DFT results

| Crystal | Symmetry | System | Theory | Calculated E_g (direct) [eV] | expt. |
|---|---|---|---|---|---|
| HfZrSn2S8 | Pm, monoclinic | sheet, 2 ML | r2SCAN+D3(BJ) | 1.850 | - |
| LiInS2 | - | (11-20) film, ~8 Å thick, indexed on the ordered crystal's axes | HSE06@PBE | 3.571 | - |
| ordered Sc0.5In0.5N | P3m1, trigonal | (11-20) surface plane, 8.9 Å slab | B3LYP+D3(BJ)-ATM | 2.641 | - |
| ZrTiO4 | Pmn21 | (100) surface, 7.8 Å film | HSE06 | 5.471 | bulk ZrTiO4 (alloy, Pbcn): band gap = 3.65 eV (diffuse reflectance at room temperature) |
| In2AlP2As | Cm | (010) surface, 6.2 Å film | r²SCAN | 1.199 | - |
| T2-MgAl2C2 | - | - | HSE06@PBE | 3.850 | - |
| Janus SnSSe | P3m1 | sheet, 4 layers | LDA | 0.867 | - |
| cubic InAs | F-43m, cubic | (110) surface plane, 17.2 Å slab | PBEsol | 0.389 | bulk InAs (zinc blende, F-43m): band gap = 0.36 eV |
| ordered In0.5Ga0.5P | P3m1, trigonal | (11-20) surface plane, 4.0 Å slab | HSE06@PBE | 2.642 | bulk In0.5Ga0.5P (alloy, F-43m): band gap = 1.92 eV (298 K, totally disordered alloy, near 1:1 Ga:In) |
| CaSnF2I2 | P4mm, tetragonal | sheet, 2 ML | LDA | 1.843 | - |
| 2H-ZnSe | - | (10-10) surface plane, 14.0 Å slab | PBEsol | 1.498 | bulk ZnSe (wurtzite, P63mc): band gap = 2.8 eV (300 K, direct) |
| SbPO4 | P21/m | (010) surface, 7.3 Å film | PBEsol | 4.239 | - |